Computed values

Task: estimate the r2SCAN meta-GGA result for the (11-20) surface plane of ordered In0.5Al0.5P0.5Sb0.5 (R3m) (4.2 Å film).
Answer: theoretical E_gap 1.99 eV

Q: What does HSE06@PBE give for the (11-20) surface of MgCdSe2 (R-3m) (7.9 Å film)?
A: The theoretical E_gap is 1.39 eV.

Task: estimate the DFT (PBE) result for YScO3 (R3c) (remark: doubtful).
Answer: theoretical E_gap 4.54 eV
In the lab, YScO3 (phase not stated) shows a band gap of 5.8 eV (film, co-sputtered on Ge).

Q: What does HSE06@PBE give for the (100) surface plane of Ga3P2As (I-4m2) (5.8 Å film)?
A: The theoretical E_gap is 0.86 eV.

Q: What does DFT (PBEsol) give for the (10-10) surface plane of AlInO3 (P6_3/mmc) (11.3 Å film)?
A: The theoretical E_gap is 1.33 eV.

Q: What does PBE0@PBE give for an ultrathin sheet of HfSSe (R3m) (3 layers)?
A: The theoretical E_gap is 1.80 eV.

Q: What does r²SCAN+rVV10 give for the (110) surface plane of Heusler Ni2MnSn (8.4 Å film)?
A: The theoretical E_gap is 0.00 eV.

Q: What does MS2 give for ordered In0.5Al0.25Ga0.25Sb (Pm)?
A: The theoretical E_gap is 0.16 eV.

Task: estimate the DFT (PBEsol) result for the (11-20) surface plane of LiNbO3-type MgSiO3 (4.8 Å film).
Answer: theoretical E_gap 3.33 eV
Measurements on bulk MgSiO3 (enstatite, Pbca) find a band gap of 8.8 eV (300 K, normal-incidence specular reflectance).

Task: estimate the HSE06@PBE result for the (010) surface plane of Si2GeN4 (P2_1/m) (7.4 Å film).
Answer: theoretical E_gap 2.34 eV

Task: estimate the RPBE result for SiSn (P-6m2).
Answer: theoretical E_gap 0.17 eV

Task: estimate the r²SCAN+rVV10 result for ordered W0.75Mo0.25S2 (Cm).
Answer: theoretical E_gap 0.97 eV
Experiment gives W0.75Mo0.25S2 (alloy, P63/mmc) a band gap of 2.27 eV (1 layer, 300 K, scanning tunnelling spectroscopy).